* cubic strontium chloride: RPBE electronic permittivity 2.75; vs experiment: electronic permittivity = 2.72 (fluorite)
* neodymium dititanate (Nd2Ti2O7) (P21), using r2SCAN+D4 cell and atomic positions: DFT (r2SCAN) electronic permittivity 5.09
* magnesium aluminate spinel (Fd-3m): PBE+D3 electronic permittivity 3.08; vs experiment: electronic permittivity = 2.77 (300 K, infrared reflectance)
* Mg4Nb2O9 (P-3c1): PBE+D3 electronic permittivity 4.05
* rock-salt sodium bromide: DFT-PBEsol electronic permittivity 2.94; vs experiment: electronic permittivity = 2.62 (square of refractive index, labelled sodium D line)
* perovskite KCoF3 (Pm-3m): DFT-PBE electronic permittivity 3.01; vs experiment: electronic permittivity = 2.25 (cubic perovskite)
* cobalt(II) titanate (CoTiO3) (R-3): hybrid DFT (HSE06) electronic permittivity 5.12; vs experiment: electronic permittivity = 5.18 (ilmenite, single crystal, in the basal plane, 300 K, far-infrared reflectivity fit)
* NaCl-type lithium bromide: DFT-PBE electronic permittivity 3.41; vs experiment: electronic permittivity = 3.22 (low temperature)
* 6H-perovskite Ba3MgSb2O9: BLYP electronic permittivity 3.92
* rock-salt BaSe (Fm-3m): BLYP electronic permittivity 4.95; vs experiment: electronic permittivity = 4.97 (rock-salt)
* perovskite barium stannate: B3LYP electronic permittivity 4.18; vs experiment: electronic permittivity = 3.3 (cubic perovskite, single crystal)
* cadmium germanium phosphide chalcopyrite: HSEsol electronic permittivity 9.98; vs experiment: electronic permittivity = 9.85 (chalcopyrite)
* high-temperature monoclinic Bi2MoO6: DFT-PBE electronic permittivity 5.38
* scheelite-type PbWO4 (I41/a), on the r2SCAN+rVV10 structure: DFT (r2SCAN) electronic permittivity 4.66; vs experiment: electronic permittivity = 4.3 (single crystal, in the basal plane, 293 K, infrared reflectivity oscillator fit)
* barite-type lead(II) sulfate: RPBE electronic permittivity 3.26
* cubic boron arsenide (F-43m): B3LYP electronic permittivity 8.85
* t-zirconium dioxide, geometry optimized with r2SCAN: DFT-PBEsol (remark: on the structure from r²SCAN) electronic permittivity 5.56; vs experiment: electronic permittivity = 4.9 (tetragonal, average over directions)
* B3 beryllium telluride: B3LYP electronic permittivity 6.55; vs experiment: electronic permittivity = 7 (zinc blende, 298 K, infrared reflection)
* α-germanium selenide: BLYP (remark: it relaxed far from the starting structure) electronic permittivity 4.32
* scheelite SrWO4 (I41/a): r2SCANh electronic permittivity 3.24
* triclinic zinc molybdate: DFT (LDA) electronic permittivity 3.94
* Ba2ZnWO6 (Fm-3m): revPBE electronic permittivity 4.88
* BaSm2Ti4O12 (Pm): RPBE electronic permittivity 5.61
* CdCl2-type NiCl2 (R-3m): RPBE (remark: it relaxed far from the starting structure) electronic permittivity 3.75
* indium(I) iodide (InI) (Cmcm), using r2SCAN+D4 cell and atomic positions: DFT (r2SCAN) electronic permittivity 8.69; vs experiment: electronic permittivity = 7.7
* CdCl2-type nickel(II) iodide: RPBE electronic permittivity 5.67
* chalcopyrite AgGaS2 (I-42d): DFT (r2SCAN) electronic permittivity 6.20; vs experiment: electronic permittivity = 5.7 (chalcopyrite)
* lead hafnate (PbHfO3) (Pbam): PBE0 electronic permittivity 5.14